Task: estimate the r2SCAN+U result for Mn4NaO5 (Cm, No. 8).
Answer: volume 10.8 Å³ per atom

Task: estimate the DFT (r2SCAN) result for GaO(OH) (Cm).
Answer: volume 8.0 Å³ per atom
Experiment gives GaO(OH) (Pnma) a volume of 8.19 Å³/atom (diffraction).

Q: What does an optimally tuned hybrid (PBE-based, with a spin-orbit correction) give for YTeCl (Pmmn, No. 59)?
A: The computed excess of the least direct gap over the band gap, by the optimally tuned hybrid is 0.34 eV.

Q: What does r2SCAN+rVV10 give for TlSbO3 (I4132, No. 214)?
A: The volume is 15.2 Å³ per atom.
Measurements on TlSbO3 (P6322) find a volume of 17.40 Å³/atom (diffraction).

Task: estimate the DFT (r2SCAN) result for BiMnBaF (P4/nmm, No. 129).
Answer: largest atomic moment 4.29 μB, magnetisation 0.00 T and lead of parallel spins over the best other order -283 meV per magnetic atom

Task: estimate the r2SCAN+U result for UO2 (Cmce).
Answer: density 10.88 g/cm³
Experiment gives UO2 (fluorite, Fm-3m) a density of 10.97 g/cm³ (theoretical density).

Task: estimate the an optimally tuned hybrid (PBE-based, with a spin-orbit correction) result for RbLiF2 (C2/c).
Answer: computed excess of the least direct gap over the band gap, by the optimally tuned hybrid 0.00 eV

Q: What does DFT (PBE) give for BiSnRb (Pnma, No. 62)?
A: The formation energy is -0.26 eV per atom.

Task: estimate the DFT (PBE) result for ZrCaSi2O7 (C2, No. 5).
Answer: formation energy -3.07 eV per atom

Q: What does r2SCAN+D4 give for Y2LuO3Cl3 (P4/nmm, No. 129)?
A: The net magnetic moment is 0.00 μB per atom.

Task: estimate the DFT (r2SCAN) result for Ni8Os6Be15 (Fm-3m) (no spin).
Answer: volume 9.4 Å³ per atom

Task: estimate the HSE06+D3 result for FrAlHBr3 (P21/c).
Answer: net magnetic moment 0.00 μB per atom